Calculations on a sheet of CrSCl (two layers, turned 180°, Cl over Cl) with DFT-LDA yield a maximum atom-resolved spin moment of 2.750 μ_B.
Calculations on hexagonal Gd2O3 in P-3m1 with DSH yield a maximum atom-resolved spin moment of 6.927 μ_B.
With WC, we obtain for trigonal MnCdSe2 in P-3m1, trigonal (superlattice with a 1 + 1 repeat) a maximum atom-resolved spin moment of 4.074 μ_B.
Calculations on orthorhombic CaMnO2 in Pmmm, orthorhombic (superlattice with a 3 + 3 repeat) with DFT (PBEsol) yield a maximum atom-resolved spin moment of 4.431 μ_B.
In experiments on CoF2 (P42/mnm), the ordered moment is 2.57 μB (for Co, at a low temperature). Calculations on rutile cobalt(II) fluoride with DFT-LDA yield a maximum atom-resolved spin moment of 2.609 μ_B.
Calculations on AmI3 in P63/m with r2SCAN meta-GGA yield a maximum atom-resolved spin moment of 6.293 μ_B.
Calculations on trigonal Sr2MnZnO2SeS in P3m1, trigonal (superlattice with a 1 + 1 repeat) with WC yield a maximum atom-resolved spin moment of 3.972 μ_B.
With r2SCAN meta-GGA, we obtain for Au2NiRhO4 in R-3m (1 + 1 superlattice) (remark: doubtful: two programs disagree under PBEsol) a maximum atom-resolved spin moment of 1.191 μ_B.
With HSE06 hybrid DFT, we obtain for cubic GdIr3C in Pm-3m, cubic a maximum atom-resolved spin moment of 6.882 μ_B.
Calculations on tetragonal SmOBr (samarium oxybromide) in P4/nmm, tetragonal with HSE06+D3(BJ) yield a maximum atom-resolved spin moment of 4.905 μ_B.
Calculations on M'-type gadolinium tantalate with PBEsol+SOC yield a maximum atom-resolved spin moment of 6.742 μ_B and a maximum magnitude of the site-projected orbital moment of 0.015 μ_B.
With HSE06 hybrid DFT, we obtain for monoclinic MnZnMo2O8 in P2, monoclinic (superlattice with a 1 + 1 repeat) a maximum atom-resolved spin moment of 4.495 μ_B.